When B1 PbSe is calculated with PBEsol (remark: without LO-TO splitting), the highest-frequency Γ mode without LO–TO splitting is 44 cm-1. Experiment gives PbSe (Fm-3m) a zone-centre TO phonon of 44 cm⁻¹ (300 K).
When GeSi (P3m1, #156) (under biaxial strain of +1.5% in the (0001) plane, other dimensions fixed) is calculated with Tersoff (force field) (remark: without LO-TO splitting), the highest-frequency Γ mode without LO–TO splitting is 490 cm-1. Experiment gives Si0.5Ge0.5 (diamond-type random alloy, Fd-3m) a highest zone-centre phonon of 490 cm⁻¹ (film, 300 K, Raman scattering).